Calculated properties

We ran PBE on Cu2B3S2 in I4/m, no. 87 and found that its magnetic moment is 0.00 μB per atom.

When ReTc2O6 in P21, no. 4 is calculated with r2SCAN, the density is 8.40 g/cm³, the energy above competing phases is 52 meV/atom, the cohesive energy is 5.74 eV/atom and the states at Fermi level is 0.25 per eV per atom.

When Fe3O2F5 in P-1, no. 2 is calculated with r2SCAN+U, the density is 4.34 g/cm³ and the energy above competing phases is 29 meV/atom.

We ran r2SCAN on CaPt2In in Pmma, no. 51 and found that its calculated band gap is 0.00 eV.

When Sr3Sc2O5Cl2 in I4/mmm, no. 139 is calculated with r2SCAN, the volume is 16.6 Å³ per atom.

When AgI (silver iodide) in Fm-3m, no. 225 is calculated with an optimally tuned hybrid (PBE-based), the tuned share of exact exchange at short range is 33.9 % and the spread of the Wannier function that it's tuned on is 2.63 Å².

When CrFeNi2 in I4/mmm is calculated with r2SCAN, the calculated band gap is 0.00 eV.

When BaTiFeAs2 in P3m1, no. 156 is calculated with r2SCAN, the volume is 23.7 Å³ per atom.

We ran r2SCAN on Y2Mo3Si4 in P21/c, no. 14 and found that its formation energy is -0.69 eV per atom.

When Ni3Fe3Se5S3 in Cm, no. 8 is calculated with r2SCAN, the formation energy is -0.43 eV per atom.

When LiLuZnP2 in P3m1 is calculated with r2SCAN, the bulk modulus is 81 GPa.

We ran r2SCAN+U on GaCrO3 in Pnma, no. 62 and found that its formation energy is -2.16 eV per atom.

When LiThCu2P2 in P-3m1, no. 164 is calculated with r2SCAN, the shear modulus is 51 GPa and the Young's modulus is 120 GPa.

When Li3LuBi2 in I-42d, no. 122 is calculated with r2SCAN, the density is 6.28 g/cm³ and the cohesive energy is 2.94 eV/atom.

We ran r2SCAN+D4 on NSe2Br3 in P21/m, no. 11 and found that its formation energy is 0.19 eV per atom.

We ran r2SCAN+U, with Eu²⁺ and U = 5 eV on EuSO4 in P4/n and found that its position of the lowest empty 4f level by r2SCAN+U is 13.0 eV and its position of the highest filled 4f level by r2SCAN+U is 1.9 eV.

When EuPtCd2 in Cmcm, no. 63 is calculated with r2SCAN, the calculated band gap is 0.00 eV.

We ran HSE06 on MgBe2As2 in P-3m1, no. 164 and found that its calculated least direct gap is 3.14 eV.

We ran r2SCAN on Ruddlesden–Popper KLaTiO4 and found that its shear modulus is 49 GPa and its Young's modulus is 127 GPa.

We ran r2SCAN+rVV10 on K2PdCl4 (potassium tetrachloropalladate(II)) in P4/mmm, no. 123 and found that its volume is 28.1 Å³ per atom. Experimentally, it has a volume of 28.77 Å³/atom (diffraction).

We ran r2SCAN on α-TiO in C2/m and found that its calculated band gap is 0.00 eV.

When Ir9Cu in R-3m, no. 166 is calculated with PBE, the density is 20.82 g/cm³, the energy above competing phases is 18 meV/atom, the cohesive energy is 6.94 eV/atom and the states at Fermi level is 0.90 per eV per atom.

We ran r2SCAN+rVV10 on ZnIn2Te4 (zinc indium telluride) in R3m, no. 160 and found that its magnetic moment is 0.00 μB per atom.

We ran PBE on CuBe3 in P63/mmc, no. 194 and found that its shear modulus is 81 GPa and its Young's modulus is 203 GPa.